Relaxed structures from a DFT study of Rh on Si's site in ZrSiO4 (I41/amd)

They can include metastable forms and reference structures, such as a clean host or a free molecule. Learned potentials proposed many of the starting structures, and made any amorphous part.

A periodic cell (O64RhSi15Zr16, charge -1), relaxed in DD-RSH-CAM with forces of up to 0.13 eV/Å left:
96
Lattice="6.6226 -6.6226 5.988 6.6226 6.6226 5.988 -6.6226 -6.6226 5.988" pbc="T T T"
O -1.213 -1.599 2.677
O 1.199 -1.615 2.659
Si 0.001 -1.648 3.745
Zr 3.227 1.653 3.755
O 3.31 -2.856 4.162
O 3.3 -0.446 4.17
O -0.005 -2.892 4.788
O 0.048 -0.516 4.897
Zr -0.001 -4.973 5.236
Si 3.315 -1.656 5.238
O -4.459 -5.019 5.575
O -2.082 -4.969 5.682
O 2.105 -4.96 5.681
O 4.52 -4.95 5.666
O 2.107 1.646 5.717
O 4.517 1.659 5.662
O 2.123 -1.691 6.332
O 4.529 -1.649 6.3
Zr 6.644 -1.643 6.637
Si -3.326 -4.974 6.726
Si 3.323 -4.982 6.75
Zr 0.007 -1.68 6.735
Zr 6.619 5.044 6.715
O 6.892 -3.643 6.783
Si 3.327 1.65 6.754
O 6.65 -6.135 6.955
O -0.005 -6.172 7.136
O -0.002 -3.765 7.144
O 6.611 0.469 7.155
O 6.609 2.895 7.175
O -3.36 -6.173 7.811
O 3.311 -6.196 7.811
O -3.374 -3.761 7.794
O 3.404 -3.788 7.842
O 3.343 0.431 7.819
O 3.335 2.862 7.825
Zr -3.332 -8.265 8.23
Zr 3.308 -8.273 8.226
Si -0.025 -4.971 8.227
Rh 6.396 -4.749 8.23
Zr 3.326 -1.677 8.23
Si 6.62 1.674 8.231
O -1.231 -8.198 8.594
O 1.201 -8.224 8.596
O 5.436 -1.753 8.617
O -1.213 -1.687 8.634
O 1.217 -1.693 8.64
O 7.845 -1.662 8.648
O -1.246 -4.96 9.284
O 1.18 -4.962 9.303
O 5.414 1.651 9.315
O 7.821 1.652 9.323
O 7.784 -5.001 9.503
Si -0.017 -8.21 9.655
O 5.292 -5.249 9.677
Si -0.002 -1.678 9.705
Si 6.631 -1.674 9.709
Zr 3.328 1.643 9.724
Zr 3.291 -4.996 9.822
Zr 9.927 1.659 9.759
O 3.316 -9.495 10.149
O 9.933 -2.867 10.144
O 3.34 -0.473 10.128
O 3.258 -7.092 10.153
O 3.298 -2.879 10.158
O 9.942 -0.449 10.163
O -0.038 -9.441 10.653
O 0.002 -0.458 10.742
O -0.002 -7.03 10.766
O -0.01 -2.868 10.798
O 6.597 -2.872 10.793
O 6.608 -0.457 10.778
Zr 0.042 -11.565 11.163
Si 3.315 -8.289 11.224
Zr -0.037 -4.937 11.223
Si 3.305 -1.666 11.22
Si 9.936 -1.664 11.223
Zr 6.592 -5.016 11.284
O 2.056 -4.972 11.681
O 4.467 -4.93 11.794
O 4.523 -8.289 12.297
O 2.119 -8.234 12.295
O 2.095 -1.652 12.289
O 4.505 -1.662 12.297
O 8.72 -1.671 12.284
O 11.139 -1.662 12.303
Zr 6.613 -1.656 12.689
Si 3.236 -4.957 12.792
O 6.613 -6.192 13.173
O 6.613 -3.74 13.163
O 3.252 -6.175 13.85
O 3.221 -3.744 13.854
Zr 3.3 -8.283 14.221
Si 6.609 -4.96 14.217
O 5.388 -4.962 15.271
O 7.841 -4.967 15.261

A periodic cell (O64RhSi15Zr16, charge -2, net moment 1 μB), relaxed in DD-RSH-CAM:
96
Lattice="6.6226 -6.6226 5.988 6.6226 6.6226 5.988 -6.6226 -6.6226 5.988" pbc="T T T"
O -1.231 -1.62 2.699
O 1.198 -1.619 2.659
Si 0 -1.648 3.74
Zr 3.162 1.662 3.768
O 3.308 -2.853 4.162
O 3.293 -0.448 4.172
O 0 -2.889 4.789
O 0.078 -0.515 4.888
Zr -0.002 -4.971 5.236
Si 3.315 -1.655 5.239
O -4.459 -5.051 5.584
O 4.51 -4.931 5.65
O -2.085 -4.974 5.682
O 2.103 -4.954 5.685
O 4.52 1.66 5.678
O 2.107 1.634 5.761
O 2.127 -1.697 6.334
O 4.528 -1.648 6.299
Zr 6.656 -1.652 6.611
Si -3.326 -4.974 6.731
Si 3.327 -4.986 6.75
Zr 0.01 -1.669 6.726
Zr 6.609 5.109 6.703
O 6.959 -3.595 6.761
Si 3.338 1.647 6.771
O 6.56 -6.188 6.945
O -0.006 -6.169 7.133
O -0.003 -3.764 7.141
O 6.61 0.464 7.164
O 6.605 2.89 7.171
O -3.355 -6.171 7.812
O 3.294 -6.209 7.793
O 3.414 -3.789 7.838
O -3.354 -3.743 7.773
O 3.36 0.427 7.834
O 3.339 2.858 7.841
Zr -3.344 -8.253 8.229
Zr 3.311 -8.273 8.228
Si -0.028 -4.969 8.231
Rh 6.214 -4.566 8.23
Zr 3.328 -1.679 8.229
Si 6.618 1.677 8.228
O -1.236 -8.187 8.591
O 1.197 -8.223 8.588
O 5.438 -1.764 8.621
O -1.209 -1.69 8.618
O 1.222 -1.711 8.626
O 7.858 -1.645 8.667
O -1.241 -4.956 9.288
O 1.186 -4.96 9.295
O 5.413 1.652 9.318
O 7.818 1.655 9.326
O 7.837 -4.911 9.514
Si -0.02 -8.208 9.648
O 5.244 -5.312 9.699
Si 0.002 -1.689 9.688
Si 6.635 -1.678 9.709
Zr 3.318 1.639 9.733
Zr 3.301 -5.007 9.848
Zr 9.933 1.664 9.756
O 3.234 -7.107 10.145
O 9.943 -2.854 10.141
O 3.346 -0.478 10.125
O 3.304 -9.508 10.166
O 3.298 -2.878 10.16
O 9.947 -0.44 10.171
O -0.048 -9.442 10.634
O 0.015 -0.457 10.698
O 0.002 -7.026 10.757
O -0.011 -2.871 10.782
O 6.58 -2.861 10.809
O 6.603 -0.454 10.774
Zr 0.039 -11.581 11.22
Si 3.317 -8.291 11.224
Zr 6.608 -5.013 11.227
Zr -0.047 -4.926 11.223
Si 3.304 -1.666 11.221
Si 9.932 -1.66 11.224
O 2.053 -4.976 11.69
O 4.468 -4.925 11.814
O 4.535 -8.277 12.281
O 2.133 -8.208 12.302
O 4.502 -1.659 12.297
O 8.711 -1.675 12.276
O 11.126 -1.671 12.306
O 2.097 -1.644 12.287
Zr 6.608 -1.662 12.691
Si 3.234 -4.954 12.799
O 6.619 -6.192 13.169
O 6.614 -3.739 13.163
O 3.25 -6.171 13.859
O 3.212 -3.737 13.857
Zr 3.299 -8.285 14.219
Si 6.611 -4.962 14.217
O 5.389 -4.964 15.272
O 7.841 -4.97 15.267

A periodic cell (O64RhSi15Zr16, charge -4, net moment 1 μB), relaxed in DD-RSH-CAM with forces of up to 0.15 eV/Å left:
96
Lattice="6.6226 -6.6226 5.988 6.6226 6.6226 5.988 -6.6226 -6.6226 5.988" pbc="T T T"
O -1.159 -1.652 2.688
O 1.278 -1.661 2.729
Si 0.04 -1.644 3.76
Zr 3.234 1.669 3.811
O 3.389 -2.832 4.181
O 3.352 -0.435 4.207
O 0.013 -2.853 4.842
O 0.026 -0.462 4.871
Zr 0.076 -4.946 5.269
Si 3.335 -1.646 5.269
O 2.133 -4.757 5.626
O 4.472 -5.077 5.705
O -4.472 -4.933 5.677
O -2.071 -4.94 5.701
O 4.594 1.669 5.73
O 2.196 1.655 5.808
O 2.116 -1.629 6.324
O 4.521 -1.654 6.358
Zr 6.641 -1.787 6.742
Zr 6.661 5.038 6.699
Si -3.291 -4.952 6.768
Zr 0.02 -1.639 6.753
Si 3.418 1.684 6.838
Si 3.299 -5.15 6.876
O 6.779 -6.305 6.976
O 6.542 -3.69 7.046
O 2.469 -6.529 7.173
O -0.095 -6.141 7.167
O 0.034 -3.74 7.2
O 6.656 0.435 7.2
O 6.661 2.86 7.188
O -3.307 -6.165 7.839
O 3.202 -3.784 7.847
O -3.292 -3.736 7.825
O 3.394 0.445 7.877
O 3.433 2.889 7.905
Zr 3.359 -8.042 8.188
O 4.28 -5.87 8.207
Zr -3.27 -8.257 8.262
Si 0.017 -4.962 8.275
Zr 3.341 -1.694 8.251
Si 6.66 1.651 8.252
O -1.186 -1.684 8.643
O 1.239 -8.268 8.66
O -1.181 -8.227 8.674
O 1.243 -1.685 8.655
O 7.855 -1.714 8.706
O 5.419 -1.64 8.709
Rh 6.073 -5.279 8.769
O -1.186 -4.956 9.347
O 1.236 -5 9.342
O 7.879 1.666 9.317
O 5.476 1.653 9.363
O 7.908 -4.896 9.563
Si 0.036 -8.256 9.734
Si 0.024 -1.691 9.715
Zr 3.446 -4.9 9.845
Si 6.638 -1.666 9.765
Zr 3.338 1.714 9.77
Zr 9.961 1.67 9.842
O 10.066 -2.865 10.131
O 3.338 -9.47 10.215
O 3.284 -7.037 10.202
O 3.369 -2.818 10.19
O 9.863 -0.474 10.191
O 3.333 -0.417 10.194
O 0.015 -0.472 10.73
O 0.032 -9.476 10.763
O 0.031 -7.062 10.818
O 0.038 -2.888 10.797
O 6.716 -0.432 10.824
O 6.559 -2.819 10.884
Si 9.92 -1.705 11.245
Si 3.322 -8.261 11.254
Zr 0.037 -4.985 11.264
Zr 6.736 -4.912 11.294
Si 3.366 -1.612 11.265
Zr 0 -11.6 11.416
O 2.137 -4.944 11.729
O 4.559 -4.944 11.714
O 8.702 -2.058 12.217
O 2.133 -8.268 12.347
O 4.54 -8.242 12.322
O 2.161 -1.678 12.33
O 4.567 -1.611 12.338
O 11.138 -1.608 12.305
Si 3.35 -4.953 12.792
Zr 6.713 -1.63 12.754
O 6.643 -6.182 13.235
O 6.609 -3.729 13.249
O 3.349 -6.176 13.847
O 3.361 -3.737 13.85
Zr 3.32 -8.283 14.251
Si 6.643 -4.957 14.304
O 7.887 -4.958 15.322
O 5.424 -4.969 15.365

A periodic cell (O64RhSi15Zr16, charge -5), relaxed in DD-RSH-CAM with forces of up to 0.12 eV/Å left:
96
Lattice="6.6226 -6.6226 5.988 6.6226 6.6226 5.988 -6.6226 -6.6226 5.988" pbc="T T T"
O 1.199 -1.748 2.619
O -1.541 -2.5 3.323
Si -0.164 -1.658 3.586
Zr 3.217 1.686 3.753
O 3.329 -2.827 4.116
O 3.335 -0.432 4.118
O 0.241 -2.83 4.841
O -0.074 -0.489 4.76
Zr 0.047 -4.889 5.199
Si 3.341 -1.628 5.193
O 4.467 -4.859 5.5
O -4.446 -5.022 5.562
O 2.121 -4.96 5.641
O -2.066 -4.876 5.64
O 4.561 1.686 5.645
O 2.148 1.679 5.739
O 2.161 -1.578 6.285
O 4.553 -1.628 6.253
Zr 0.04 -1.626 6.604
Zr 6.699 5.221 6.598
Si -3.309 -4.947 6.696
Si 3.373 -4.938 6.695
Zr 6.662 -1.762 6.653
Si 3.377 1.687 6.741
O 6.743 -3.684 6.928
O 0.013 -6.118 7.099
O 0.035 -3.712 7.135
O 6.66 0.45 7.117
O 6.606 2.871 7.11
Rh 6.366 -5.572 7.62
O -3.339 -3.724 7.748
O 3.349 -3.7 7.735
O -3.269 -6.162 7.757
O 3.304 -6.141 7.763
O 3.414 0.463 7.79
O 3.366 2.893 7.808
Zr -3.347 -8.237 8.201
Si 0.029 -4.929 8.205
Zr 3.362 -1.622 8.188
Si 6.641 1.664 8.178
Zr 3.592 -8.229 8.267
O 5.703 -7.305 8.27
O -1.199 -8.201 8.585
O 1.245 -8.167 8.552
O 5.449 -1.653 8.619
O -1.183 -1.633 8.576
O 1.259 -1.624 8.577
O 7.884 -1.636 8.646
O -1.184 -4.923 9.259
O 1.242 -4.923 9.26
O 5.467 1.556 9.295
O 7.864 1.686 9.256
O 7.959 -4.951 9.485
O 5.333 -4.836 9.452
Si 0.043 -8.18 9.626
Si 0.039 -1.636 9.631
Zr 3.435 -4.935 9.731
Si 6.66 -1.631 9.691
Zr 3.344 1.746 9.699
Zr 9.962 1.692 9.685
O 3.381 -7.07 10.139
O 3.323 -2.811 10.11
O 9.986 -2.825 10.097
O 3.377 -0.407 10.102
O 9.989 -0.421 10.115
O 2.925 -9.504 10.223
O 0.012 -9.396 10.663
O 0.038 -6.991 10.718
O 0.052 -2.832 10.702
O 0.043 -0.403 10.67
O 6.655 -2.807 10.786
O 6.668 -0.412 10.757
Zr 6.651 -4.957 11.027
Zr 0.026 -11.525 11.206
Si 3.285 -8.29 11.195
Zr 0.018 -4.919 11.191
Si 3.377 -1.605 11.177
Si 9.969 -1.635 11.186
O 2.108 -4.932 11.635
O 4.522 -4.942 11.701
O 4.519 -8.346 12.242
O 11.187 -1.678 12.238
O 2.171 -1.593 12.246
O 8.751 -1.636 12.213
O 2.13 -8.148 12.314
O 4.57 -1.629 12.25
Si 3.303 -4.94 12.715
Zr 6.698 -1.633 12.683
O 6.644 -6.172 13.064
O 6.655 -3.707 13.106
O 3.306 -6.153 13.782
O 3.297 -3.719 13.772
Si 6.659 -4.953 14.129
Zr 3.331 -8.268 14.178
O 5.418 -4.952 15.168
O 7.895 -4.991 15.166

A periodic cell (O64RhSi15Zr16, charge -1, net moment 2 μB), relaxed in DD-RSH-CAM with forces of up to 0.12 eV/Å left:
96
Lattice="6.6226 -6.6226 5.988 6.6226 6.6226 5.988 -6.6226 -6.6226 5.988" pbc="T T T"
O 1.179 -1.591 2.635
O -1.235 -1.632 2.685
Si -0.008 -1.643 3.735
Zr 3.285 1.677 3.8
O 3.284 -2.838 4.144
O 3.299 -0.43 4.177
O 0 -2.874 4.791
O 0.064 -0.48 4.857
Zr -0.006 -4.967 5.236
Si 3.312 -1.648 5.235
O -4.494 -5.038 5.614
O 4.482 -4.896 5.617
O -2.1 -4.974 5.679
O 2.086 -4.959 5.68
O 4.534 1.663 5.68
O 2.124 1.632 5.773
O 2.123 -1.676 6.327
O 4.529 -1.661 6.294
Si -3.331 -4.965 6.736
Si 3.316 -4.969 6.737
Zr 0.009 -1.672 6.713
Zr 6.637 -1.672 6.671
Zr 6.593 4.986 6.671
Si 3.351 1.646 6.786
O 6.386 -6.248 6.855
O 6.853 -3.683 6.853
O -0.01 -6.17 7.14
O -0.004 -3.764 7.14
O 6.622 0.447 7.162
O 6.609 2.866 7.163
O -3.384 -6.153 7.836
O 3.328 -6.195 7.786
O 3.37 -3.781 7.836
O -3.343 -3.739 7.785
O 3.369 0.427 7.844
O 3.344 2.859 7.852
Zr -3.343 -8.253 8.231
Zr 3.306 -8.276 8.228
Si -0.007 -4.967 8.226
Rh 6.607 -4.959 8.23
Zr 3.329 -1.681 8.229
Si 6.616 1.656 8.232
O -1.235 -8.214 8.614
O 1.196 -8.239 8.607
O -1.21 -1.695 8.607
O 1.221 -1.72 8.615
O 5.43 -1.722 8.623
O 7.844 -1.679 8.673
O -1.217 -4.96 9.296
O 1.202 -4.973 9.297
O 5.413 1.653 9.319
O 7.818 1.659 9.319
O 5.331 -5.204 9.607
O 7.897 -4.737 9.604
Si -0.017 -8.232 9.673
Si 0.003 -1.702 9.674
Si 6.617 -1.668 9.722
Zr 3.32 1.64 9.746
Zr 9.912 1.671 9.749
Zr 3.32 -4.989 9.787
O 3.262 -7.086 10.143
O 9.969 -2.849 10.144
O 3.325 -0.474 10.132
O 3.292 -9.499 10.166
O 3.31 -2.881 10.165
O 9.94 -0.434 10.167
O -0.032 -9.458 10.686
O 0.018 -0.475 10.686
O 0 -7.048 10.779
O -0.014 -2.886 10.779
O 6.544 -2.833 10.843
O 6.608 -0.438 10.78
Zr -0.007 -11.59 11.156
Si 3.307 -8.28 11.224
Zr -0.009 -4.966 11.223
Si 3.297 -1.663 11.223
Si 9.925 -1.653 11.223
Zr 6.617 -4.968 11.291
O 2.074 -4.974 11.668
O 4.484 -4.943 11.761
O 4.525 -8.265 12.281
O 2.112 -8.235 12.304
O 2.08 -1.651 12.283
O 8.706 -1.669 12.28
O 11.12 -1.697 12.303
O 4.486 -1.635 12.316
Zr 6.601 -1.64 12.701
Si 3.258 -4.957 12.774
O 6.619 -6.19 13.166
O 6.612 -3.744 13.165
O 3.264 -6.169 13.84
O 3.24 -3.739 13.833
Zr 3.302 -8.281 14.219
Si 6.616 -4.967 14.218
O 5.392 -4.964 15.269
O 7.839 -4.97 15.269

A periodic cell (O64RhSi15Zr16, charge +1, net moment 2 μB), relaxed in DD-RSH-CAM:
96
Lattice="6.6226 -6.6226 5.988 6.6226 6.6226 5.988 -6.6226 -6.6226 5.988" pbc="T T T"
O -1.2 -1.614 2.656
O 1.2 -1.613 2.656
Si 0 -1.641 3.745
Zr 3.391 1.655 3.773
O 3.31 -2.856 4.161
O 3.323 -0.437 4.17
O 0 -2.863 4.806
O 0 -0.447 4.842
Zr 0 -4.968 5.24
Si 3.316 -1.652 5.24
O -4.521 -4.968 5.639
O 4.521 -4.968 5.639
O -2.105 -4.967 5.674
O 2.105 -4.967 5.674
O 2.126 1.655 5.711
O 4.545 1.655 5.674
O 2.112 -1.658 6.319
O 4.531 -1.645 6.309
Si -3.327 -4.968 6.735
Si 3.327 -4.968 6.735
Zr 0 -1.675 6.726
Zr 6.623 -1.576 6.706
Zr 6.623 4.888 6.707
Si 3.339 1.655 6.764
O 6.622 -6.197 6.948
O 6.621 -3.734 6.944
O 0 -6.173 7.143
O 0 -3.762 7.144
O 6.623 0.457 7.168
O 6.623 2.855 7.169
O -3.353 -6.168 7.824
O 3.353 -6.168 7.824
O -3.354 -3.768 7.824
O 3.355 -3.768 7.824
O 3.346 0.445 7.832
O 3.347 2.866 7.832
Zr -3.312 -8.277 8.234
Zr 3.313 -8.278 8.234
Si 0.001 -4.967 8.213
Rh 6.624 -4.963 8.234
Zr 3.313 -1.657 8.234
Si 6.623 1.656 8.254
O -1.21 -8.244 8.635
O 1.211 -8.243 8.635
O -1.21 -1.691 8.636
O 1.211 -1.691 8.636
O 5.423 -1.699 8.643
O 7.823 -1.699 8.643
O -1.198 -4.967 9.299
O 1.199 -4.967 9.299
O 5.418 1.655 9.324
O 7.828 1.655 9.324
O 5.392 -4.972 9.521
O 7.855 -4.973 9.522
Si 0 -8.251 9.703
Si 0 -1.682 9.705
Si 6.623 -1.672 9.732
Zr 3.33 1.655 9.742
Zr 9.916 1.655 9.742
Zr 3.232 -4.968 9.761
O 3.313 -9.479 10.149
O 3.313 -0.456 10.149
O 9.933 -0.457 10.149
O 3.301 -7.059 10.158
O 3.301 -2.876 10.158
O 9.945 -2.876 10.158
O 0 -9.464 10.756
O 0 -7.045 10.793
O 0 -2.889 10.794
O 6.623 -2.867 10.827
O 0 -0.47 10.758
O 6.623 -0.451 10.794
Zr 0 -11.589 11.099
Si 3.307 -8.274 11.228
Zr 0 -4.967 11.228
Si 3.307 -1.661 11.228
Si 9.939 -1.661 11.228
Zr 6.623 -4.968 11.357
O 2.078 -4.968 11.662
O 4.498 -4.967 11.699
O 2.092 -8.268 12.297
O 4.511 -8.281 12.307
O 2.092 -1.667 12.298
O 4.511 -1.655 12.306
O 8.735 -1.655 12.307
O 11.154 -1.667 12.298
Zr 6.623 -1.638 12.713
Si 3.285 -4.968 12.752
O 6.623 -6.183 13.166
O 6.623 -3.752 13.166
O 3.277 -6.178 13.82
O 3.277 -3.757 13.82
Zr 3.31 -8.28 14.222
Si 6.623 -4.967 14.222
O 5.408 -4.967 15.278
O 7.838 -4.967 15.278

A periodic cell (O64RhSi15Zr16, charge -3, net moment 2 μB), relaxed in DD-RSH-CAM with forces of up to 0.15 eV/Å left:
96
Lattice="6.6226 -6.6226 5.988 6.6226 6.6226 5.988 -6.6226 -6.6226 5.988" pbc="T T T"
O -1.235 -1.64 2.693
O 1.204 -1.629 2.671
Si -0.006 -1.653 3.734
Zr 3.161 1.654 3.781
O 3.304 -2.861 4.167
O 3.312 -0.457 4.178
O 0.003 -2.887 4.791
O 0.031 -0.509 4.871
Zr 0.012 -4.972 5.238
Si 3.311 -1.663 5.243
O -4.414 -5.131 5.563
O -2.059 -4.973 5.687
O 2.11 -4.97 5.675
O 4.512 -4.937 5.654
O 4.527 1.654 5.691
O 2.108 1.65 5.78
O 2.108 -1.669 6.317
O 4.51 -1.672 6.322
Zr 6.645 -1.726 6.637
Si -3.308 -4.988 6.729
O 7.23 -3.567 6.665
Zr 0.003 -1.667 6.721
Zr 6.614 5.097 6.683
Si 3.327 -4.98 6.754
Si 3.342 1.653 6.78
O 6.621 -6.247 6.918
O 0.011 -6.174 7.138
O 0.008 -3.767 7.144
O 6.628 0.452 7.162
O 6.613 2.873 7.172
O -3.333 -6.182 7.812
O 3.295 -6.21 7.79
O 3.312 -3.763 7.815
O -3.342 -3.746 7.757
O 3.35 0.432 7.84
O 3.35 2.865 7.851
Rh 6.177 -4.422 8.127
Zr -3.348 -8.256 8.23
Zr 3.311 -8.269 8.235
Si -0.018 -4.973 8.235
Zr 3.322 -1.685 8.231
Si 6.628 1.66 8.226
O -1.245 -8.169 8.573
O 1.187 -8.249 8.617
O -1.219 -1.705 8.613
O 1.214 -1.719 8.616
O 5.407 -1.669 8.659
O 7.852 -1.649 8.678
O -1.232 -4.965 9.287
O 1.186 -4.978 9.306
O 5.422 1.645 9.319
O 7.826 1.654 9.328
O 7.883 -4.962 9.533
Si -0.052 -8.22 9.658
O 5.217 -5.203 9.68
Si -0.005 -1.709 9.679
Si 6.626 -1.668 9.718
Zr 3.328 1.63 9.737
Zr 3.318 -4.996 9.849
Zr 9.948 1.657 9.762
O 3.266 -7.108 10.134
O 9.932 -2.859 10.145
O 3.334 -0.485 10.121
O 3.284 -9.512 10.188
O 3.291 -2.879 10.163
O 9.941 -0.448 10.176
O -0.181 -9.457 10.625
O 0.016 -0.475 10.676
O -0.008 -7.045 10.768
O -0.011 -2.891 10.773
O 6.591 -2.845 10.826
O 6.622 -0.447 10.79
Si 3.315 -8.28 11.229
Zr -0.038 -4.956 11.232
Zr 6.609 -5.004 11.18
Si 3.305 -1.667 11.219
Si 9.927 -1.665 11.227
Zr 0.066 -11.596 11.265
O 2.061 -4.974 11.696
O 4.476 -4.962 11.831
O 4.534 -8.284 12.284
O 2.141 -8.141 12.307
O 2.106 -1.659 12.292
O 4.508 -1.659 12.286
O 8.714 -1.679 12.292
O 11.124 -1.675 12.303
Zr 6.608 -1.665 12.699
Si 3.238 -4.964 12.807
O 6.635 -6.202 13.17
O 6.608 -3.739 13.169
O 3.246 -6.173 13.875
O 3.227 -3.74 13.856
Zr 3.286 -8.291 14.215
Si 6.613 -4.969 14.218
O 5.383 -4.992 15.262
O 7.845 -4.957 15.271

A periodic cell (O64RhSi15Zr16, charge +2, net moment 3 μB), relaxed in DD-RSH-CAM with forces of up to 0.24 eV/Å left:
96
Lattice="6.6226 -6.6226 5.988 6.6226 6.6226 5.988 -6.6226 -6.6226 5.988" pbc="T T T"
O -1.194 -1.629 2.658
O 1.2 -1.602 2.678
O 1.312 1.185 3.506
Si -0.007 -1.678 3.758
Zr 3.467 1.64 3.789
O 3.299 -2.865 4.168
O 3.332 -0.446 4.176
O -0.008 -2.919 4.796
O -0.017 -0.534 4.916
Zr -0.008 -4.963 5.233
Si 3.299 -1.659 5.247
O -4.581 -4.985 5.702
O -2.127 -4.958 5.68
O 2.099 -4.965 5.675
O 4.528 -5.004 5.659
O 2.098 1.674 5.678
O 4.537 1.673 5.679
O 2.095 -1.676 6.333
O 4.513 -1.618 6.302
Si 3.321 -4.976 6.744
Zr 6.614 -1.506 6.669
Zr 6.625 4.906 6.744
Si -3.343 -4.982 6.75
Zr -0.001 -1.693 6.782
Si 3.307 1.668 6.75
O 6.444 -3.591 6.997
O 0.009 -6.147 7.15
O 6.664 -6.003 7.147
O 0.008 -3.755 7.144
O 6.619 0.523 7.127
O 6.631 2.897 7.202
O -3.284 -6.188 7.827
O 3.298 -6.185 7.817
O 3.377 -3.777 7.835
O 3.294 0.459 7.825
O 3.34 2.869 7.83
O -3.433 -3.794 7.859
Zr -3.314 -8.288 8.246
Zr 3.326 -8.277 8.242
Si 0.034 -4.941 8.227
Zr 3.316 -1.647 8.229
Si 6.613 1.667 8.26
Rh 6.753 -4.598 8.453
O 5.405 -1.566 8.587
O 7.838 -1.559 8.55
O -1.203 -8.214 8.656
O 1.211 -8.213 8.655
O -1.207 -1.661 8.677
O 1.206 -1.65 8.677
O -1.167 -4.933 9.308
O 1.227 -4.937 9.307
O 5.413 1.615 9.338
O 7.809 1.612 9.344
O 5.408 -5.289 9.459
Si 6.637 -1.728 9.604
Si 0.005 -8.206 9.724
Zr 3.275 -4.976 9.744
Zr 9.912 1.646 9.746
Zr 3.308 1.652 9.735
Si 0 -1.615 9.755
O 3.321 -9.493 10.15
O 6.715 -3.293 10.078
O 3.32 -7.071 10.162
O 3.343 -2.869 10.156
O 9.925 -2.876 10.153
O 9.919 -0.457 10.158
O 3.31 -0.444 10.167
O 0.004 -9.419 10.762
O 0.001 -6.991 10.786
O 0.007 -2.836 10.835
O -0.007 -0.412 10.837
O 6.629 -0.729 10.862
Zr -0.032 -11.495 11.13
Si 3.32 -8.287 11.23
Zr 0.023 -4.916 11.242
Si 3.327 -1.66 11.237
Si 9.925 -1.666 11.235
Zr 6.568 -5.124 11.35
O 2.092 -4.951 11.657
O 4.504 -4.969 11.694
O 2.097 -8.267 12.275
O 4.514 -8.312 12.331
O 4.539 -1.704 12.314
O 8.715 -1.706 12.314
O 2.105 -1.642 12.315
O 11.148 -1.644 12.308
Si 3.286 -4.961 12.753
Zr 6.629 -1.58 12.823
O 6.609 -3.726 13.074
O 6.604 -6.165 13.199
O 3.298 -6.171 13.82
O 3.262 -3.757 13.825
Zr 3.309 -8.267 14.214
Si 6.612 -4.901 14.208
O 5.403 -4.891 15.276
O 7.819 -4.891 15.277

A periodic cell (O64RhSi15Zr16, charge +3), relaxed in HSE06:
96
Lattice="6.6226 -6.6226 5.988 6.6226 6.6226 5.988 -6.6226 -6.6226 5.988" pbc="T T T"
O -1.202 -1.622 2.655
O 1.204 -1.589 2.668
O 1.397 1.215 3.321
Si -0.006 -1.669 3.752
Zr 3.498 1.665 3.773
O 3.298 -2.865 4.167
O 3.321 -0.422 4.178
O -0.002 -2.902 4.806
O -0.007 -0.479 4.878
Zr -0.006 -4.965 5.228
Si 3.303 -1.65 5.247
O 2.073 1.666 5.648
O -4.596 -4.98 5.723
O -2.116 -4.96 5.665
O 2.097 -4.952 5.664
O 4.556 -4.994 5.689
O 4.538 1.68 5.678
O 2.088 -1.664 6.331
O 4.529 -1.631 6.306
Si -3.326 -4.969 6.747
Si 3.313 -4.975 6.747
Zr 6.623 -1.47 6.696
Si 3.293 1.668 6.738
Zr 6.623 4.91 6.741
Zr 0.002 -1.692 6.778
O 0.01 -6.152 7.148
O 6.65 -6.033 7.12
O 0.007 -3.747 7.136
O 6.527 -3.629 7.105
O 6.623 0.525 7.135
O 6.632 2.906 7.2
O -3.26 -6.185 7.825
O 3.242 -6.192 7.816
O -3.382 -3.77 7.85
O 3.381 -3.77 7.843
O 3.285 0.453 7.814
O 3.323 2.875 7.82
Zr -3.313 -8.288 8.248
Zr 3.316 -8.279 8.243
Si 0.032 -4.935 8.219
Zr 3.307 -1.64 8.23
Si 6.616 1.681 8.265
Rh 6.704 -4.697 8.467
O 5.402 -1.567 8.586
O 7.843 -1.582 8.569
O -1.213 -8.233 8.685
O 1.212 -8.241 8.685
O -1.213 -1.661 8.674
O 1.214 -1.66 8.674
O 5.334 -5.368 9.334
O -1.162 -4.928 9.313
O 1.218 -4.925 9.315
O 5.408 1.623 9.338
O 7.818 1.617 9.347
Si 6.628 -1.752 9.614
Zr 3.214 -4.965 9.748
Zr 3.314 1.655 9.726
Zr 9.913 1.653 9.743
Si 0 -8.229 9.76
Si 0.001 -1.623 9.751
O 6.661 -3.363 10.058
O 3.322 -9.497 10.154
O 3.322 -7.053 10.163
O 3.35 -2.874 10.159
O 9.914 -2.878 10.158
O 3.314 -0.432 10.165
O 9.917 -0.44 10.163
O -0.005 -9.438 10.832
O 0.002 -6.985 10.8
O 0.001 -2.844 10.834
O -0.003 -0.405 10.828
O 6.625 -0.753 10.872
Zr -0.022 -11.533 11.114
Si 3.322 -8.279 11.232
Si 3.33 -1.653 11.24
Si 9.916 -1.658 11.241
Zr 0.019 -4.909 11.251
Zr 6.577 -5.113 11.393
O 4.52 -4.958 11.672
O 2.086 -4.948 11.658
O 2.094 -8.262 12.288
O 4.532 -8.291 12.323
O 4.549 -1.707 12.324
O 8.695 -1.716 12.319
O 2.099 -1.633 12.315
O 11.148 -1.629 12.312
Si 3.296 -4.957 12.747
Zr 6.627 -1.578 12.848
O 6.611 -3.728 13.074
O 6.61 -6.172 13.208
O 3.31 -6.172 13.816
O 3.269 -3.746 13.821
Zr 3.32 -8.26 14.217
Si 6.615 -4.9 14.22
O 5.397 -4.888 15.282
O 7.828 -4.889 15.287
